First-principles data

formula  space group  system  theory  result  measured
C22H12N2O2S  P-1  at 4 gigapascals  rVV10  lattice constant a 6.566 Å; lattice constant b 10.09 Å; lattice constant c 10.27 Å; density 1.851 g/cm³; mean distance to the nearest neighbour 1.204 Å; shortest distance from O to its first shell of neighbours 1.457 Å  C22H12N2O2S (P-1): a = 7.175, b = 10.612, c = 10.682 Å (173.1 K, X-ray diffraction, on the paper's own axes)
H2MnO2  C2/m  -2% biaxial strain parallel to (001)  rev-vdW-DF2  lattice constant a 5.607 Å; lattice constant b 3.251 Å; lattice constant c 4.697 Å; density 3.450 g/cm³; mean distance to the nearest neighbour 1.218 Å; shortest distance from H to its first shell of neighbours 0.980 Å  unstrained H2MnO2 (P-3m1): density = 3.258 g/cm³